DFT results

C24H12B2N4S4 (P-1), at p = 1.5 GPa by r²SCAN+D3(BJ) => unit-cell edge length a 7.622 Å, lattice constant b 8.037 Å, unit cell dimension c 9.302 Å, calculated density 1.657 g/cm^3, mean NN distance 1.231 Å, shortest C nearest-neighbour distance 1.079 Å; vs experiment: C24H12B2N4S4 (P-1): a = 7.803, b = 7.855, c = 9.867 Å (173 K, X-ray diffraction, on the paper's own axes)
Au2SnSb (P4/mmm), -1.6% strain applied along the [110] axis by HSE => near-Fermi-level density of states (DOS, window half-width ≈ 0.2 eV) 0.377 states/eV per atom, average Fermi velocity 12.53 10⁵ m/s
NiTl2F6 (P-3m1) by r²SCAN => ΔE_f -1.95 eV per atom
TiFe2Al (P4/mmm), -1.5% biaxial strain in the (100) plane by PET-OMat-S (machine-learned potential) => average volume per atom 12.2 Å3/atom
Sr2AgAuO4 (C2/m) by SevenNet-l3i5 (machine-learned potential) => average volume per atom 16.3 Å3/atom
AsSeF (P2_1) by rVV10 (remark: without LO-TO splitting) => top zone-centre optical mode 487 cm⁻¹
HfZrPtS6 (Cm) by DD-PBE0 => calculated electronic band gap 1.73 eV
C3S8 (P-1), at p = 1.5 GPa by rVV10 => average volume per atom 19.0 Å3/atom; vs experiment: C3S8 (P-1) at ambient pressure: volume = 20.98 Å³/atom (diffraction)
Co3Pt5 (P4/mmm) by DFT-LDA (remark: doubtful) => MCA energy (positive for easy-axis anisotropy) 0.032 meV atom⁻¹, magnetocrystalline anisotropy energy per unit volume (positive values favor an easy axis) 0.388 MJ/m³
MgSc2Ir (P4/mmm), +0.5% isotropic strain within the (110) plane by r²SCAN => strain along the (110) plane normal -0.517 %
Fe2Mn3Pt2Ni (Amm2) by r²SCAN => magnetization M 2.11 μB per atom
B2 InTe by GGA-PBEsol => calculated electronic band gap 0.00 eV; vs experiment: InTe (tetragonal TlSe-type, I4/mcm): band gap = 0.4 eV (77 K, scanning tunnelling spectroscopy)